Computed values

## Ga3 Ge2 (C2/m)
r2SCAN meta-GGA results
formation energy: 0.03 eV/atom

## Al3 Co2 Pd3 Zn1 (I4mm), double counting: fixed, bands: pbesol, kelvin: 600
PBEsol+DMFT at 600 K with a fixed double counting results
magnetic ions' share of the states at the poorer edge of the gap by DMFT, taken as 0 if there is no gap or a wide band sets it: 0.00 %

## Bi2 Ge1 Mg1 (R3̄m)
r2SCAN+rVV10 results
net magnetic moment: 0.00 μB/atom

## Br4 Cl1 Mo1 (P1̄)
r2SCAN+U+rVV10 results
volume: 28.4 Å³/atom

## C2 La1 Sc1 (I4̄)
r2SCAN+rVV10 results
density: 5.14 g/cm³
energy above competing phases: 248 meV/atom
cohesive energy: 6.18 eV/atom
states at Fermi level: 0.14 per eV per atom

## O5 Pd1 Ru1 Y1 (P2/m)
r2SCAN meta-GGA results
volume: 11.7 Å³/atom

## As1 Ca4 S4 Sc1 (0 0 1) (P4/nmm)
r2SCAN meta-GGA results
work function: 2.99 eV

## ordered Ge₀.₆₂₅Si₀.₃₇₅O₂ (P3₁21)
r2SCAN meta-GGA results
shear modulus: 33 GPa
Young's modulus: 78 GPa

## Cu3 P2 Ti1 (C2/m)
r2SCAN+rVV10 results
volume: 13.7 Å³/atom

## Co1 Cu1 O2 (C2/m)
r2SCAN+U results
volume: 9.9 Å³/atom
measured: Co1 Cu1 O2 (R-3m): volume = 10.05 Å³/atom (diffraction)

## Co1 Cr2 Cu1 Te6 (P6̄2m)
r2SCAN+rVV10 results
net magnetic moment: 0.00 μB/atom

## Ta2Fe3Ga (R-3m)
r2SCAN meta-GGA results
formation energy: -0.20 eV/atom

## Al1 Hf3 N5 (Cmcm)
r2SCAN meta-GGA results
net magnetic moment: 0.00 μB/atom

## As1 Fe1 Ni4 Te2 (Pc)
r2SCAN meta-GGA results
formation energy: -0.15 eV/atom

## Mo3 Sn2 Ti1 (P4₂/mmc)
r2SCAN meta-GGA results
formation energy: 0.06 eV/atom

## bismuth disulfide (C2/m)
r2SCAN+rVV10 results
shear modulus: 21 GPa
Young's modulus: 52 GPa